DFT results

Sc3SnC (Pm-3m) by DFT (LDA) -> mean density of states in a window of roughly ±0.2 eV centred on EF 0.507 states/eV per atom
In3AsSb2 (P3m1) by DFT (r2SCAN) -> elastic constant C33 90.54 GPa, elastic constant C44 21.10 GPa, Poisson's ratio (Voigt–Reuss–Hill average) 0.285, Vickers hardness HV from an empirical formula 3.596 GPa, polycrystalline P-wave velocity 3.772 km/s, transverse wave speed cT in a polycrystalline solid 2.069 km/s
Hg3SSe2 (I-4m2), using the Cd3SSe2 cell parameters by DFT (r2SCAN) -> mean nearest-neighbor separation 2.605 Å, Hg-site bond length averaged over the 4 nearest neighbours 2.619 Å
V2CP MAX phase (P63/mmc) by DFT (r2SCAN) -> lattice parameter a 3.067 Å, c-axis length 10.82 Å, D_calc 5.459 g cm⁻³, mean nearest-neighbor separation 2.153 Å [experiment: a = 3.077, c = 10.91 Å (H-phase), density = 5.38 g/cm³ (theoretical density from lattice parameters)]
BeHg3S4 (P-43m) by DFT (PBEsol) -> elastic constant C44 32.22 GPa, Poisson's ratio (Voigt–Reuss–Hill average) 0.348, polycrystalline P-wave velocity 3.761 km/s, transverse wave speed cT in a polycrystalline solid 1.815 km/s, Debye temperature ΘD from the average sound velocity 216.5 K
TeSe2 (C2) by SevenNet-l3i5+D3(BJ) (machine-learned potential) (remark: doubtful: it relaxed to a cell whose proportions differ from the given one's by over 8%; without LO-TO splitting) -> highest Γ-point phonon frequency 188 cm^-1
Ti3S5Te (P31m) by rVV10 -> mean density of states in a window of roughly ±0.2 eV centred on EF 0.255 states/eV per atom, G_VRH 22.84 GPa, Hill Young's modulus EH 56.46 GPa, elastic constant C11 116.9 GPa, elastic constant C12 25.55 GPa, elastic constant C13 12.24 GPa
Sn2Te5 (C2/m) by DFT (PBEsol) -> G_VRH 10.70 GPa, Hill Young's modulus EH 26.77 GPa, Poisson's ratio (Voigt–Reuss–Hill average) 0.252, polycrystalline P-wave velocity 2.266 km/s, transverse wave speed cT in a polycrystalline solid 1.306 km/s, Debye temperature ΘD from the average sound velocity 134.4 K
Ba2AuAs (Fm-3m) by PBEsol+D3 -> volume 29.4 Å³ per atom
HgGa4P4Te (R3m) by hybrid DFT (HSE06) -> volume 22.7 Å³ per atom
In2Al2PAs3 (P-4m2), +1% biaxial strain parallel to (110) by DFT (PBEsol) -> frequency of the lowest Γ-point optical mode (negative values denote imaginary frequencies) 54.79 cm^-1
NiCu3 (I4/mmm) by RPA@r2SCAN -> formation energy per atom 0.00 eV/atom
NbO2F (Imma) by AM05 -> calculated Eg^dir 1.973 eV [experiment: NbO2F (alloy, Pm-3m): band gap = 3.1 eV (diffuse reflectance)]
Sc2TiZnC (P4/mmm) by MACE-MPA-0 (machine-learned potential) -> volume 16.8 Å³ per atom
Fe6AlGaSi4 (I4/mmm) by hybrid DFT (HSE06) -> volume 10.4 Å³ per atom
Ca2HgO3 (R-3m) by DFT (PBEsol) -> hole conductivity effective mass (directional harmonic mean) 1.078 m_0, G_VRH 17.85 GPa, Hill Young's modulus EH 50.22 GPa, elastic constant C11 128.3 GPa, elastic constant C12 50.78 GPa
LiIn3P2Se2 (P-4m2) by MACE-MPA-0 (machine-learned potential) -> bulk elastic modulus 41 GPa
bismuth tantalate (BiTaO4) (I41/a) by DFT (PBEsol) (remark: without LO-TO splitting) -> highest Γ-point phonon frequency 789 cm^-1
Mg3CuGa3Ge2 (P-62m) by MACE-MPA-0 (machine-learned potential) (remark: without LO-TO splitting) -> highest Γ-point phonon frequency 206 cm^-1
Rb2NaAlH6 (Fm-3m) by SevenNet-0 (machine-learned potential) -> volume 14.8 Å³ per atom
ZnAu2Al (P4/mmm) by DFT (r2SCAN) -> volume 15.8 Å³ per atom
LiLa2C3O9F (P-6m2) by DFT (r2SCAN) -> static dielectric constant ε0 21.4
barium zirconium sulfide (BaZrS3) (Pm-3m) by DFT (PBEsol) (remark: doubtful) -> mean clamped-ion dielectric constant 11.12, long-wavelength refractive index n∞ averaged over polarisation directions 3.334
Ga4AlP4Sb (Imm2) by hybrid DFT (HSE06) -> volume 21.9 Å³ per atom
RbSrSbCl6 (P312) by AM05 -> volume 36.8 Å³ per atom
α-cristobalite silica by DFT (PBEsol) -> frequency of the lowest Γ-point optical mode (negative values denote imaginary frequencies) 36.97 cm^-1
K2PdSe2 (Cmc21) by DFT (r2SCAN) -> frequency of the lowest Γ-point optical mode (negative values denote imaginary frequencies) 18.90 cm^-1, mean clamped-ion dielectric constant 5.708, long-wavelength refractive index n∞ averaged over polarisation directions 2.389
TaNbMo4 (P-3m1) by hybrid DFT (HSE06) -> bulk elastic modulus 257 GPa
BaCd2C3N6 (C2/m) by RS-DDH -> calculated Eg 4.35 eV
lutetium tantalate (LuTaO4) (I41/a) by DFT (r2SCAN) -> calculated Eg^dir 4.901 eV
Ti4RhAu3 (I4/mmm) by AM05 (remark: doubtful: it includes the strain energy of another functional's geometry) -> formation energy per atom -0.46 eV/atom
Al2TeSe4 (I4/m), -3% uniaxial strain along [110] by DFT (PBEsol) (remark: without LO-TO splitting) -> highest Γ-point phonon frequency 401 cm^-1